First-principles data

PBEsol run on monoclinic As1 S1 Se2 Tl3 (Cm, monoclinic) finished: conduction-band effective mass = 0.29 m_0
PBEsol run on L12 Pt3In, As_In defect, 1 in 8 finished: near-Fermi-level density of states (DOS, window half-width ≈ 0.4 eV) = 0.621 states/eV per atom
HSE06 run on orthorhombic Ca1 O4 Ti2 (Cmcm, orthorhombic) finished: V/N = 11 Å³/atom [lab value: volume = 10.87 Å³/atom (diffraction)]
r2SCAN run on tetragonal Mg3 Pd4 Y1 (P4/mmm, tetragonal), Lu_Y defect, 1 in 4 finished: unit cell dimension a = 4.632 Å, c-axis length = 6.411 Å, average distance from the dopant site to its 14 nearest neighbors = 3.017 Å, volume change per atom = -0.566 %
PBEsol run on tetragonal Cu1 Ti3 Zn2 (P4/mmm, tetragonal), (110) surface plane, 7.8 Å film finished: E_surf = 1.9 J m-2
r2SCAN run on tetragonal Ba1 O1 S1 Sr1 (I-4m2, tetragonal) finished: V/N = 25 Å³/atom
PBEsol run on tetragonal K1 Te2 Tl1 (I4/mcm, tetragonal) finished: formation energy = -0.5 eV/atom
HSE06 run on tetragonal Rh1 Ti3 Zn2 (P4mm, tetragonal) finished: near-Fermi-level density of states (DOS, window half-width ≈ 0.4 eV) = 0.431 states/eV per atom
PBEsol run on tetragonal B2 Nb3 (P4/mbm, tetragonal), (101) surface plane, 8.7 Å film finished: E_surf = 3.6 J m-2
RPA@r2SCAN run on monoclinic S1 Sc2 Se1 Te1 (Cm, monoclinic) finished: ΔE_mix vs. R3m Sc2Se2Te and R3m Sc2S2Te = 5.478 meV/atom
r2SCAN run on Pt3GeBi5 (P31m), (10-10) surface, 5.7 Å film finished: avg. NN distance rNN = 2.598 Å, film thickness (nucleus to nucleus) = 3.580 Å, shortest interatomic distance d_min = 2.439 Å
PBEsol run on monoclinic Ag1 Mo9 Pt2 (P2/m, monoclinic), neutral V_Pt defect, 24-atom cell, from the pure elements finished: defect formation enthalpy ΔHf = 4.2 eV
PBEsol run on Zr2Zn2GaAl, (11-20) film, about 8 Å thick, with In for the outermost Al finished: avg. NN distance rNN = 2.634 Å, vertical distance between the top and bottom atoms = 7.192 Å, substituent–host NN distance in the slab = 2.670 Å
PBEsol run on monoclinic Ag2 Mg3 Y2 (C2/m, monoclinic) finished: near-Fermi-level density of states (DOS, window half-width ≈ 0.4 eV) = 0.665 states/eV per atom, GH = 26.26 GPa, Young's modulus (Voigt–Reuss–Hill average) = 68.50 GPa, largest normal-mode wavenumber at the simulation cell's Brillouin-zone center = 272.5 1/cm, Poisson's ratio from the Hill-averaged bulk and shear moduli = 0.304, vL (polycrystal) = 4.372 km s⁻¹
rMS-RPBEl run on tetragonal Ca1 La2 Mg1 (P4/mmm, tetragonal), Sr_Ca defect, 1 in 8 (remark: doubtful: it includes the strain energy of another functional's geometry) finished: substitution energy = 0.2 eV
r2SCAN run on trigonal C1 N1 S2 Y4 (P-3m1, trigonal), neutral V_C defect, 32-atom cell finished: average outward breathing displacement of the defect's nearest neighbours = 0.090 Å, maximum displacement of a host atom from its unrelaxed position = 0.091 Å
LDA run on trigonal Ge4 Si3 Sn5 (P3m1, trigonal), Pb_Si defect (next to 3 Ge and 1 Sn), 1 in 9 finished: substitution energy = 0.0 eV
SCAN run on NbWGe4 (C2/m), (110) surface, 12.4 Å film (remark: doubtful: it includes the strain energy of another functional's geometry) finished: E_surf = 1.9 J m-2
r2SCAN+SOC run on IrCu2Al9 (P4/mmm), neutral Al vacancy (site 1 of 4), 48-atom cell finished: near-Fermi-level density of states (DOS, window half-width ≈ 0.4 eV) = 0.320 states/eV per atom
HSE06 run on monoclinic Ag3 Au1 Cs6 I2 (C2, monoclinic) finished: ΔE_mix vs. C2/c Cs3Au2I and C2/c Cs3Ag2I = 0.714 meV/atom
HSE06 run on orthorhombic Ag2 F7 Ga1 Mg1 (Imma, orthorhombic) finished: unit cell dimension a = 7.309 Å, length of lattice vector b = 10.28 Å, c-axis length = 7.770 Å [lab value: a = 7.257, b = 10.21, c = 7.664 Å (powder, on the paper's own axes)]
vdW-DF-cx run on Pd2AuSn4 (C2/m), (110) surface, 7.5 Å film finished: work function Φ = 4.2 eV
SCAN+rVV10 run on trigonal Al3 As6 B2 Ga1 (P3m1, trigonal), Te_As defect (site 6 of 6), 1 in 18 (remark: doubtful: it includes the strain energy of another functional's geometry) finished: substitution energy = 1.7 eV
r2SCAN run on monoclinic Au3 Sb1 Sn2 (C2/c, monoclinic), (010) surface plane, 8.5 Å film finished: calculated band gap = 0.0 eV
r2SCAN+rVV10 run on trigonal Ni1 Pd1 Sr6 (P-31c, trigonal), Li_Pd defect, 1 in 4 (remark: doubtful: the moment doesn't fit the electron count, so bands are partly filled on this k-mesh) finished: cell spin magnetic moment = 0.778 Bohr magnetons, maximum spin magnetic moment on a single atom = 0.174 Bohr magnetons
PBEsol+D3 run on In3Ga2P4Sb (R3m), (11-20) surface, 6.2 Å film finished: electron affinity = 4.6 eV
HSE06 run on orthorhombic Rb1 Sb1 (P212121, orthorhombic) finished: V/N = 44 Å³/atom [lab value: volume = 42.17 Å³/atom (diffraction)]
PBEsol run on Ga2SSe2 (Cm) finished: bulk modulus K = 34 GPa
LDA run on orthorhombic Al2 B2 Ga1 N5 (Imm2, orthorhombic) (remark: doubtful: it includes the strain energy of another functional's geometry) finished: formation energy = -1.2 eV/atom
rev-vdW-DF2 run on tetragonal Ga1 La2 Zn7 (P-4m2, tetragonal), neutral V_La defect, 30-atom cell, from the pure elements (remark: doubtful: it includes the strain energy of another functional's geometry) finished: defect formation enthalpy ΔHf = 3.7 eV
PBEsol run on Co2 Ni1 Ta1, (100)-oriented film, about 9 Å thick, with Ru for the outermost Co finished: magnetic moment = 0.2 μB/atom
PBEsol run on monoclinic As2 Cs1 In1 Mg1 (C2/m, monoclinic), (010) surface plane, 6.6 Å film finished: E_surf = 0.5 J m-2